DFT results

CoTa [#221]
functional: r2SCAN
volume per atom: 14.5 A^3/atom

Cu2BeGeS4 [I-42m]
functional: r2SCAN+rVV10
volume per atom: 17.0 A^3/atom

BiO4Sc [#83]
functional: HSE06
calculated direct band gap: 2.64 eV
density: 5.49 g/cc
signed distance to the hull of all other phases (positive above): 132 meV per atom

Na3O6Re [#140]
functional: r2SCAN
calculated direct band gap: 0.54 eV

Mn2CoSn [Imm2], (103) surface
functional: r2SCAN
surface energy: 1.12 J/m^2

As2MnNi4O28Re4Te [#149]
functional: r2SCAN+U+rVV10
remark: the magnetic order is undecided
maximum on-site magnetic moment: 2.52 μ_B
magnetisation μ_0M: 0.02 T
min(E_non-FM) − E_FM: -4 meV per magnetic atom

Ge3Si [#156]
functional: r2SCAN
formation energy from the elements: 0.03 eV per atom

GaO4Re [#12]
functional: HSE06
volume per atom: 10.3 A^3/atom

Ta21Se4S3 [C2/m]
functional: r2SCAN
magnetization M: 0.00 Bohr magnetons per atom

ThHfO4 [I41/a], O vacancy
functional: the study of a defect (r2SCAN, against HSE06's band edges)
energy to form one oxygen vacancy in the most reducing (O-poor) limit, with the Fermi level at the centre of the band gap: -0.63 eV

AlGaO3 [#161]
functional: HSE06 with spin-orbit coupling
calculated energy gap: 5.88 eV
expt.: AlGaO3 (alloy, R-3c): band gap = 6.45 eV (film, XPS energy-loss onset)

potassium tetrachlorostannate(II) (K2SnCl4) [#9]
functional: r2SCAN+rVV10
electron self-trapping energy: 1.29 eV
electron polaron level depth (E_CBM − ε_pol): 2.90 eV

KS4SiY [#4]
functional: HSE06
calculated energy gap: 3.82 eV

Ge4Mo5Si12TaW2 [#123]
functional: r2SCAN
formation energy from the elements: -0.32 eV per atom

Ge2LiN2Na [#194], face: (0 0 1)
functional: r2SCAN+rVV10, with faces that a learned potential relaxed and DFT didn't
formation energy of a 5 nm nanoparticle from MLIP-relaxed slabs (no DFT relaxation): -0.217 eV per atom

InSiTe3 [#162]
functional: HSE06+D3
volume per atom: 29.1 A^3/atom

Ba4Ni3O10 [#64]
functional: r2SCAN
incompressibility: 108 GPa

AgAlMg2Te4 [#82]
functional: r2SCAN
volume per atom: 32.3 A^3/atom

Al2HgLi2S5 [#5]
functional: r2SCAN
volume per atom: 20.8 A^3/atom

cinnabar-type mercury(II) telluride(10-10) surface
functional: band alignment (HSE06, as a correction to r2SCAN+rVV10)
minimum band offset relative to InP (HSE06): -0.44 eV
E_v(InP) − E_v (HSE06, lowest-energy facet): -0.44 eV
ΔE_c relative to InP (HSE06, most stable surface): -0.09 eV

KNdSeTe(10-14) surface [#160]
functional: r2SCAN+rVV10
surface energy: 0.43 J/m^2

ClLa4O8PSi2 [#11]
functional: r2SCAN
volume per atom: 16.2 A^3/atom

CuIn5Ni35Ta5Te4 [#38]
functional: r2SCAN
incompressibility: 161 GPa

CGe2V2 [#194]
functional: r2SCAN
modulus of rigidity (G): 90 GPa
E-modulus: 229 GPa